Task: estimate the mBEEF result for a sheet of LuOBr (two monolayers in the same orientation, bromine above lutetium).
Answer: IP 7.79 eV

Q: What does SCAN+rVV10 give for HfVTe₄ (#164) ((1,1) superlattice)?
A: The formation energy is -0.60 eV per atom.

Task: estimate the SCAN+rVV10 result for NiZnGa (P42/mmc).
Answer: reflectance at 589 nm 39.98 %, n at 589 nm 1.653, extinction coefficient at 589 nm 1.994, n at 193 nm 1.184 and extinction coefficient at 193 nm 2.121

Q: What does RPA@r2SCAN give for Ni4BC (P-6m2) (1 + 1 superlattice)?
A: The formation energy is 0.18 eV per atom.

Q: What does r2SCAN meta-GGA give for Mg₂TiGeO₆ (#12) ((1,1) superlattice) (remark: doubtful)?
A: The me* is 1.29 mₑ.

Q: What does HSE06 hybrid DFT give for In₂Te (#12)?
A: The average DOS within approximately ±0.4 eV of the Fermi level is 0.309 states/eV per atom.

Task: estimate the DFT (PBEsol) result for rock-salt SrO (#225).
Answer: calculated electronic band gap 3.15 eV
In experiments on it, the band gap is 6.0 eV (NaCl type, approximate).

Task: estimate the DFT (PBEsol) result for Mo₂W₂Ir₂PtAg (#25) ((1,1) superlattice).
Answer: volume per atom 14.9 A^3/atom

Q: What does DFT (PBEsol) give for Ti₂W₄MnCo (#11) ((2,2) superlattice)?
A: The calculated electronic band gap is 0.00 eV.

Task: estimate the PET-OMat-S (machine-learned potential) result for Al₂SSe₂ (#109).
Answer: formation energy -0.90 eV per atom

Task: estimate the PBEsol+DMFT result for Ni₂MnFe (#47) ((3,3) superlattice).
Answer: max. long-lived d moment (PM state) 2.941 Bohr magnetons and maximum short-time (τ = 0) d-shell moment 3.267 Bohr magnetons

Task: estimate the SevenNet-l3i5 (machine-learned potential) result for LaPt4 (I4/mmm).
Answer: formation energy -0.64 eV per atom

Task: estimate the r2SCAN meta-GGA result for LuSe (#194).
Answer: volume per atom 22.3 A^3/atom
As measured, LuSe (Fm-3m) has a volume of 21.67 Å³/atom (diffraction).

Q: What does DFT (PBEsol) give for SrIrO₃ (#63)?
A: The average DOS within approximately ±0.4 eV of the Fermi level is 0.485 states/eV per atom, the degree of spin polarisation around EF is -0.77 % and the highest spin moment of any atom is 0.055 Bohr magnetons.

Q: What does HISS give for ordered Ta₀.₂₅Nb₀.₇₅Co (#107)?
A: The volume per atom is 14.1 A^3/atom.

Task: estimate the DFT (PBEsol) result for UCuSn (#194).
Answer: formation energy 0.00 eV per atom

Q: What does DFT-LDA give for Ti₃Sn (#221)?
A: The average DOS within approximately ±0.4 eV of the Fermi level is 1.535 states/eV per atom.

Q: What does PET-MAD-S 1.6 (machine-learned potential) give for ordered In₀.₅Ga₀.₅VO₄ (#2) ((2,2) superlattice)?
A: The arithmetic mean of the Voigt and Reuss shear moduli is 65.96 GPa, the VRH Young's modulus is 170.9 GPa, the Poisson's ratio (Hill) is 0.296, the polycrystalline longitudinal sound velocity is 6.446 km/s, the isotropic aggregate VS is 3.471 km/s and the Debye temperature (elastic) is 527.3 K.

Task: estimate the MACE-MPA-0 (machine-learned potential) result for Mn₂Cu₅Ni₅ (#25) ((1,1) superlattice) (remark: not the ground state).
Answer: arithmetic mean of the Voigt and Reuss shear moduli 56.02 GPa, VRH Young's modulus 148.5 GPa, Poisson's ratio (Hill) 0.326, polycrystalline longitudinal sound velocity 5.070 km/s, isotropic aggregate VS 2.578 km/s and Debye temperature (elastic) 377.4 K

Task: estimate the rMS-RPBEl result for Mo₄AlRuN₂ (#187) ((2,2) superlattice) (remark: doubtful: it includes the strain energy of another functional's geometry).
Answer: formation energy -0.12 eV per atom

Task: estimate the SOGGA result for Co₂Ni (#62).
Answer: average DOS within approximately ±0.4 eV of the Fermi level 1.092 states/eV per atom, degree of spin polarisation around EF -63.24 % and highest spin moment of any atom 1.647 Bohr magnetons

Task: estimate the DFT-LDA result for KCuC₂ (#131) (remark: doubtful: it relaxed to a cell whose proportions differ from the given one's by over 8%).
Answer: strong optical absorption onset E_onset at 10 μm⁻¹ 2.145 eV, reflectance at 589 nm 25.42 %, n at 589 nm 2.990, extinction coefficient at 589 nm 0.340, n at 193 nm 1.595 and extinction coefficient at 193 nm 0.565

Q: What does DFT (PBEsol) give for ordered Mg₀.₅Cd₀.₅Se (#122)?
A: The direction-averaged hole mass mh (harmonic mean) is 0.341 mₑ.

Task: estimate the r2SCAN meta-GGA result for MnFePt₂Ni₄ (#115) ((2,2) superlattice).
Answer: average DOS within approximately ±0.4 eV of the Fermi level 0.787 states/eV per atom, degree of spin polarisation around EF -59.25 % and highest spin moment of any atom 3.770 Bohr magnetons